{"formula": "HfNiGa", "sg": "P-62m", "case": "(10-10) surface, 5.9 Å film", "xc": "DFT-HSE06", "remark": "doubtful: it includes the strain energy of another functional's geometry", "surface energy per unit area [J/m^2]": 2.40}
{"formula": "Na2CrF4", "sg": "P21/c", "xc": "DFT-HSE06", "mean atomic volume [Å³/atom]": 13.0, "expt.": "volume 12.92 Å³/atom (diffraction)"}
{"formula": "MoNTa", "sg": "#160", "case": "(11-20) surface, 7.4 Å thick layer", "xc": "DFT-PBEsol", "near-Fermi-level density of states (DOS, window half-width ≈ 0.2 eV) [states/eV per atom]": 0.633}
{"formula": "N6NbTiZr4", "sg": "#156", "case": "point defect Nb_Zr^0 (site 4 of 4), 48-atom supercell", "xc": "DFT-HSE06", "remark": "doubtful: the cells may differ in a second way, such as a distortion that only some of them made, so their differences needn't come from the stated change", "near-Fermi-level density of states (DOS, window half-width ≈ 0.4 eV) [states/eV per atom]": 0.292}